At the HSE06 level, Cs2Zn3O4 (space group C2/c) shows a theoretical least direct gap of 3.46 eV.
According to HSE06, trigonal CaMg₂N₂ (space group P3̄m1, no. 164) has a theoretical least direct gap of 3.26 eV. In the lab, it shows a band gap of 3.25 eV (powder, optical reflectance).